Simulation summary

When IrZn2Cu4 (R3m) is calculated with PET-OMat-S (machine-learned potential), the volume per atom is 13.1 Å^3/atom.

We ran r2SCAN+D3(BJ) on C$_{18}$H$_4$Cl$_4$N$_4$S$_4$ (P$\bar{1}$) (1.5 GPa) and found that its volume per atom is 12.4 Å^3/atom. In the lab, C18H4Cl4N4S4 (P-1) at ambient pressure shows a volume of 13.47 Å³/atom (93 K, diffraction).

When tetragonal red lead (under biaxial strain of +2% in the (100) plane) is calculated with DFT (r2SCAN), the volume per atom is 18.9 Å^3/atom. In the lab, unstrained Pb3O4 (P42/mbc) shows a volume of 18.20 Å³/atom (293 K, diffraction).

When NpLi$_3$S$_4$ (Pmmm) is calculated with DFT (PBEsol), the volume per atom is 18.3 Å^3/atom.

When AlGaBAs$_3$ (Cm) is calculated with DFT (r2SCAN), the volume per atom is 19.5 Å^3/atom.

We ran DFT (r2SCAN) on Mo$_5$W$_4$Nb (P4/mmm) and found that its volume per atom is 15.9 Å^3/atom.

We ran EAM (force field) on Ni$_3$Pd (I4/mmm) and found that its volume per atom is 12.0 Å^3/atom.

We ran optB88-vdW on Ti$_3$NbP$_2$ (I4mm) and found that its volume per atom is 15.0 Å^3/atom.

We ran DFT (r2SCAN) on TiVSi$_4$ (F222) (under biaxial strain of -3% in the (001) plane) and found that its volume per atom is 12.6 Å^3/atom.

We ran MACE-MPA-0 (machine-learned potential) on ZrTiSn2Se2 (P4mm) and found that its volume per atom is 21.7 Å^3/atom.

We ran DFT (r2SCAN) on CoAuSn (I4/mmm) (at 12 GPa) and found that its volume per atom is 15.8 Å^3/atom.

We ran MACE-MPA-0 (machine-learned potential) on Bi$_2$GaZr$_3$Hf$_3$ (P$\bar{6}$2m) (under biaxial strain of +4.5% in the (11$\bar{2}$0) plane) and found that its volume per atom is 23.5 Å^3/atom.

We ran AM05 on Ti$_2$NbSi$_2$C$_5$ (P3m1) and found that its volume per atom is 12.0 Å^3/atom.

We ran PET-MAD-S 1.6 (machine-learned potential) on GaZn$_2$Rh (P2$_1$/m) (under biaxial strain of -0.5% in the (001) plane) and found that its volume per atom is 13.9 Å^3/atom.

We ran DFT (r2SCAN) on P2-type sodium cobalt oxide and found that its volume per atom is 9.3 Å^3/atom.

We ran LDA+U on Ca2Zn2GeSn (P-6m2) and found that its volume per atom is 21.3 Å^3/atom.

We ran hybrid DFT (HSE06) on Al$_4$Ni$_2$PtW (R3m) (uniaxially strained by +1.5% along [11$\bar{2}$0]) and found that its volume per atom is 13.3 Å^3/atom.

We ran DFT (PBEsol) on Ba2UCrO6 (Fm-3m) and found that its volume per atom is 14.0 Å^3/atom.

We ran DFT (PBEsol) on Ti$_3$Sr$_2$BaO$_9$ (P4/mmm) and found that its volume per atom is 12.1 Å^3/atom.

We ran PET-MAD-S 1.6 (machine-learned potential) on Cu$_2$SiS$_3$ (Imm2) and found that its volume per atom is 17.5 Å^3/atom.

We ran HISS on Bi$_3$PdRh$_4$La$_2$ (P$\bar{4}$m2) and found that its volume per atom is 21.7 Å^3/atom.

When Zn4SiGe3O12 (Cm) (+1% biaxial strain in the (010) plane) is calculated with hybrid DFT (HSE06), the volume per atom is 14.1 Å^3/atom.

When Cr2In2C (P63/mmc) is calculated with DFT (PBEsol), the volume per atom is 14.4 Å^3/atom.

When Co3Pd (P-6m2) is calculated with r2SCAN+rVV10, the volume per atom is 11.9 Å^3/atom.

When Sc3PbB (Pm-3m) is calculated with DFT (r2SCAN), the volume per atom is 20.5 Å^3/atom. Experimentally, it has a volume of 19.75 Å³/atom (diffraction).

We ran r2SCAN+rVV10 on Cr$_7$Ge (Pm$\bar{3}$) and found that its volume per atom is 11.6 Å^3/atom.

When AgLaSeTe (R$\bar{3}$m) is calculated with MACE-MPA-0+D3(BJ) (machine-learned potential), the volume per atom is 28.6 Å^3/atom.

When IrMn$_4$Ta$_5$ (P4/mmm) is calculated with MACE-MPA-0 (machine-learned potential), the volume per atom is 14.7 Å^3/atom.

We ran DFT (r2SCAN) on GaMnCo$_2$ (Pm$\bar{3}$m) and found that its volume per atom is 11.7 Å^3/atom.

We ran DFT (r2SCAN) on body-centered cubic vanadium (under biaxial strain of +2% in the (111) plane) and found that its volume per atom is 13.2 Å^3/atom. Measurements on unstrained V (Im-3m) find a volume of 13.88 Å³/atom (diffraction).

We ran SCAN+rVV10 on Mg2ScNbO6 (Fm-3m) and found that its volume per atom is 12.4 Å^3/atom.

When selenium (Se) (C2/m) (6 GPa) is calculated with optB88-vdW, the volume per atom is 21.8 Å^3/atom. In the lab, Se (P21/c) at ambient pressure shows a volume of 28.47 Å³/atom (173 K, diffraction).